Simulation summary

## VZrGe<sub>2</sub> (P4/mmm, #123)
DFT (r2SCAN) results
remark: doubtful
average volume per atom: 18.7 Å³/atom

## 3R-silver indium oxide
SCAN results
average volume per atom: 14.7 Å³/atom
expt.: volume = 14.63 Å³/atom (diffraction)

## zinc telluride (F-43m, #216)
revPBE+D3(BJ) results
average volume per atom: 27.8 Å³/atom
expt.: volume = 28.22 Å³/atom (diffraction)

## rhombohedral silver antimony ditelluride
PET-OMAD-S (machine-learned potential) results
average volume per atom: 27.0 Å³/atom
expt.: AgSbTe2 (P4/mmm): volume = 27.91 Å³/atom (293 K, diffraction)

## alpha-germanium monotelluride
PET-OMAD-S (machine-learned potential) results
average volume per atom: 26.1 Å³/atom
expt.: GeTe (Fm-3m): volume = 26.81 Å³/atom (diffraction)

## dibarium nitride (R-3m, #166)
PET-OMAD-S (machine-learned potential) results
average volume per atom: 35.1 Å³/atom
expt.: volume = 35.03 Å³/atom (293 K, diffraction)

## Ca2Pd2Ag (Immm)
DFT (LDA) results
average volume per atom: 20.4 Å³/atom

## BAlN2 (P-4m2)
DFT (LDA) results
average volume per atom: 7.8 Å³/atom

## ordered Ge<sub>0.5</sub>Si<sub>0.5</sub>C (P-6m2, #187), uniaxially strained by -1% along [1-100]
PET-OMat-S+D3(BJ) (machine-learned potential) results
average volume per atom: 14.1 Å³/atom

## Ga<sub>3</sub>Ni<sub>2</sub> (P-3m1, #164)
DFT-PBE results
average volume per atom: 14.2 Å³/atom
expt.: volume = 13.89 Å³/atom (diffraction)

## GaCuTi<sub>2</sub> (P4/mmm, #123)
DFT-PBEsol results
average volume per atom: 14.4 Å³/atom

## caesium antimonide (P6<sub>3</sub>/mmc, #194)
PET-MAD-S 1.6 (machine-learned potential) results
average volume per atom: 56.0 Å³/atom

## body-centered cubic wolfram, ε<sub>biax</sub> = -2% in the (111) plane
MACE-MPA-0 (machine-learned potential) results
average volume per atom: 15.7 Å³/atom
expt.: unstrained W (Im-3m): volume = 15.85 Å³/atom (diffraction)

## Mg<sub>2</sub>CaAs<sub>2</sub> (P-3m1, #164)
DFT-PBEsol results
average volume per atom: 22.9 Å³/atom
expt.: volume = 23.26 Å³/atom (diffraction)

## hexagonal indium(III) nitride
DFT-PBEsol results
average volume per atom: 15.5 Å³/atom
expt.: volume = 15.39 Å³/atom (diffraction)

## 2H-tin(IV) sulfide, ε<sub>biax</sub> = +1.6% in the (0001) plane
MACE-MPA-0+D3(BJ) (machine-learned potential) results
average volume per atom: 22.7 Å³/atom